cubic YK2O6Cl (space group Fm-3m, cubic) by DFT (PBEsol) → cell volume per atom 11.9 A^3/atom
triclinic LiCsTeBr5Cl (space group P1, triclinic) by DFT (LDA) → cell volume per atom 34.3 A^3/atom
BeHgMgTe3 (space group Imm2) by revPBE0 → cell volume per atom 30.6 A^3/atom
orthorhombic AlIn4P4As (space group Imm2, orthorhombic), biaxially strained by +3% in the (010) plane by hybrid DFT (HSE06) → cell volume per atom 26.1 A^3/atom
CdZn3SeTeS2 (space group Pmm2) by DFT (LDA) → cell volume per atom 22.4 A^3/atom
trigonal VMoS2Se2 (space group P3m1, trigonal), under 4 GPa pressure by BEEF-vdW → cell volume per atom 18.3 A^3/atom
cubic Au5Y (space group F-43m, cubic) by hybrid DFT (HSE06) → cell volume per atom 19.5 A^3/atom
trigonal Zr2N (space group P-3m1, trigonal) by SevenNet-0 (machine-learned potential) → cell volume per atom 16.5 A^3/atom
orthorhombic Pd2B (space group Pnnm, orthorhombic), [001] axis strained uniaxially by -1% by hybrid DFT (HSE06) → cell volume per atom 12.5 A^3/atom; vs measured: unstrained Pd2B (Pnnm): volume = 12.47 Å³/atom (diffraction)
rhombohedral Mg2Cd3Te5 (space group R3m, rhombohedral) by DFT (r2SCAN) → cell volume per atom 34.7 A^3/atom
monoclinic NiZrHfS4 (space group Cm, monoclinic) by TPSSh → cell volume per atom 19.0 A^3/atom
rhombohedral Ga2LiSc (space group R-3m, rhombohedral) by DFT (r2SCAN) → cell volume per atom 17.5 A^3/atom
Lu2IrNi3 (space group R-3m) by DFT (r2SCAN) → cell volume per atom 15.1 A^3/atom
trigonal Ga4B2As3Sb3 (space group P3m1, trigonal) by rSCAN → cell volume per atom 22.7 A^3/atom
tetragonal AlY2LaN (space group P4/mmm, tetragonal) by DFT (PBEsol) → cell volume per atom 22.6 A^3/atom
tetragonal Al5CoLa (space group P4/mmm, tetragonal), under 3 GPa pressure by DFT (r2SCAN) → cell volume per atom 17.9 A^3/atom